When YRh4B4 (P42/nmc) is measured, the volume is 11.59 Å³/atom (diffraction). r2SCAN meta-GGA predicts that YRh4B4 (space group P4_2/n) has a volume per atom of 12.4 A^3/atom.
r2SCAN meta-GGA gives Cr3Tc2C4 (space group R3m) a volume per atom of 9.3 A^3/atom.
r2SCAN meta-GGA gives the (10-1) surface of Ga4NbO8 (space group C2/m) a surface energy of 0.87 J/m2.
r2SCAN meta-GGA predicts that Y2Au6Cd (space group I4/mmm) has a formation energy per atom of -0.65 eV per atom.
a fit to the RPA's screening (on r2SCAN's bands) gives YNb3O6 (space group R32) a screening wavenumber of 1.40 Å⁻¹.
Experiment gives MgO (Fm-3m) a thermal conductivity of 53 W/(m K) (300 K, time-domain thermoreflectance). r2SCAN meta-GGA gives MgO (space group Fm-3m) (temperature: 300) a r2SCAN BTE lattice thermal conductivity along c at 300 K of 58.23 W/mK and a κ_L(isotopically pure)/κ_L(natural) − 1 (r2SCAN, 300 K) of 14.2 %.
r2SCAN meta-GGA gives LiPtO(AsO4) (space group P-1) a total magnetic moment per atom of 0.00 μB per atom.
r2SCAN, from the elastic constants predicts that β-Lu2Si2O7 has a longitudinal sound velocity v_l (polycrystalline average) of 6.38 km/s, a v_t (polycrystal) of 3.36 km/s and a θ_D from the elastic constants C_ij of 473 K.
r2SCAN meta-GGA predicts that half-Heusler TiNiPb (space group F-43m) has a shear modulus G of 62 GPa and a modulus of elasticity of 159 GPa.
r2SCAN+rVV10 gives KBa3Hg2Sb2O12 (space group Pn-3m) a charge-current spin polarization P_j (majority spin positive) of 0.00 %, an rms Fermi velocity of 3.29 10⁵ m/s, a smallest principal plasma frequency of 2.68 eV, a bulk resistivity times mean free path, ρ_0λ of 24.2 10⁻¹⁶ Ω m², a ρ_0λ along the optimal transport axis of 24.2 10⁻¹⁶ Ω m² and a (ρλ)_max (worst axis) of 24.2 10⁻¹⁶ Ω m².
Meep, on r2SCAN with the gap of HSE06 predicts that YBi2O4I (space group P4/mmm) has an extinction ratio of the wire grid at 248 nm of 28.7 dB and a transmittance of the wire-grid polariser at a wavelength of 248 nm of 42 %.
r2SCAN+U predicts that the (111) surface of beta′-LiNiPO4 has a surface energy of 0.91 J/m2.
r2SCAN+rVV10 predicts that LiBiSe2 (space group R-3m) has an absolute ratio of negative- to positive-Grüneisen mode contributions to thermal expansion at 300 K, calculated with r²SCAN of 0.00 % and a Young's modulus × (r2SCAN+vdW average linear CTE at 300 K)² of 48.7 J/(m³ K²).
r2SCAN+rVV10 predicts that Ge4Te3S (space group R-3m) (temperature: 300) has a maximum directional lattice thermal conductivity at 300 K from the Boltzmann transport equation with r2SCAN of 4.23 W/mK, a κ_L (avg., isotopically pure, 300 K, r2SCAN-BTE) of 3.15 W/mK, a 4ph scattering rate Γ_4ph normalised by the total rate for heat-carrying modes at 300 K (BTE with r2SCAN force constants) of 5.9 %, a mean free path above which phonons carry half of the heat at 300 K (Boltzmann transport, r²SCAN) of 47.5 nm, a κ_lat along the a axis at 300 K from the phonon Boltzmann equation in r2SCAN of 4.23 W/mK and a lattice thermal conductivity along the b axis at 300 K (BTE, r2SCAN) of 4.23 W/mK.
r2SCAN meta-GGA predicts that La3NdNi2Ti2O12 (space group P-1) has a density of 6.64 g/cc and a decomposition energy ΔE_d (compound minus competing phases) of 9 meV per atom.
Boltzmann equation in PET-MAD, on a structure that the potential relaxed and DFT didn't predicts that PbSiTeO6 (space group P312) (temperature: 300) has an average lattice thermal conductivity at 300 K from the Boltzmann transport equation with a machine-learned potential of 5.32 W/mK, a largest principal value of the lattice thermal conductivity tensor at 300 K (machine learning interatomic potential, phonon BTE) of 6.64 W/mK, a min. principal κ_L (300 K, BTE, MLIP) of 2.67 W/mK, a MLIP-based Boltzmann-transport lattice thermal conductivity anisotropy (highest/lowest direction) at 300 K of 2.48, an isotropic average of κ_l at 300 K in the absence of isotopic disorder (MLFF-based Boltzmann transport calculation) of 5.39 W/mK and a MLIP-predicted mean relative line width of the phonon modes at 300 K from the Peierls-Boltzmann equation of 1.36 %.